Simulation summary

[r2SCAN+rVV10] Cs2NaVO4 in P21/m: volume = 19 Å³ per atom; vs observed: volume = 20.14 Å³/atom (diffraction)
[r2SCAN+rVV10] gallium(III) telluride in Cc: volume = 31 Å³ per atom
[hybrid DFT (HSE06)] K2CeCu2S4 in C2/m: volume = 23 Å³ per atom
[r2SCAN+rVV10] Ag2CdSnSeS3 in Pc: volume = 25 Å³ per atom
[DFT (r2SCAN)] Mg4In3 in Immm: volume = 23 Å³ per atom
[HSEsol] BeZnGe2Sb4 in I-42m: volume = 26 Å³ per atom
[r2SCAN+rVV10] Ba3ThS7 in Imm2: volume = 28 Å³ per atom
[hybrid DFT (HSE06)] Ti8O13 in R-3: volume = 12 Å³ per atom
[r2SCAN+rVV10] AgIn2AsTe2 in I-4m2: volume = 32 Å³ per atom
[DFT (r2SCAN)] La3Ni4As4 in Immm: volume = 19 Å³ per atom
[r2SCAN+rVV10] Cd4Te3Se in Pmm2: volume = 33 Å³ per atom
[DFT (r2SCAN)] TiMoTc2 in Fm-3m: volume = 15 Å³ per atom
[r2SCAN+rVV10] Zn5SeS4 in I-4m2: volume = 20 Å³ per atom
[DFT (r2SCAN)] ScCo2B2 in I4/mmm: volume = 10 Å³ per atom
[DFT (r2SCAN)] SrCdZn2O4 in I-42m: volume = 15 Å³ per atom
[DFT (r2SCAN)] Ta3Pt4 in I4/mmm: volume = 16 Å³ per atom
[DFT (r2SCAN)] CuScAs2O7 in C2: volume = 13 Å³ per atom
[DFT (r2SCAN)] Na2Sn(BO3)2 in R-3: volume = 11 Å³ per atom
[vdW-DF3-opt2] NbTe5 in Cmcm: volume = 31 Å³ per atom
[r2SCAN+rVV10] niobium oxide arsenate in C2/c: volume = 11 Å³ per atom
[DFT (r2SCAN)] PuIr3B2 in P6/mmm: volume = 13 Å³ per atom
[r2SCAN+rVV10] La5SnTe4 in I4/m: volume = 34 Å³ per atom
[DFT (r2SCAN)] MnCoGa in I4mm: volume = 13 Å³ per atom
[hybrid DFT (HSE06)] TiO2-II in Pbcn: volume = 10 Å³ per atom; vs observed: TiO2 (P42/mnm): volume = 10.41 Å³/atom (diffraction)
[r2SCAN+rVV10] BaCdGeSe4 in Ama2: volume = 30 Å³ per atom
[r2SCAN+rVV10] La5InTe4 in I4/m: volume = 34 Å³ per atom
[DFT (r2SCAN)] SmAuGa in Pnma: volume = 21 Å³ per atom
[DFT (r2SCAN)] shirokshinite (KNaMg2Si4O10F2): volume = 12 Å³ per atom; vs observed: volume = 12.02 Å³/atom (diffraction)
[r2SCAN0] rock-salt BaO in Fm-3m: volume = 21 Å³ per atom
[DFT (r2SCAN)] IrF4 in Fdd2: volume = 13 Å³ per atom
[DFT (r2SCAN)] BaLuCuFeO5 in P4mm: volume = 13 Å³ per atom; vs observed: volume = 12.58 Å³/atom (diffraction)
[rev-vdW-DF2] KSbP2Se6 in P21: volume = 27 Å³ per atom; vs observed: volume = 27.52 Å³/atom (diffraction)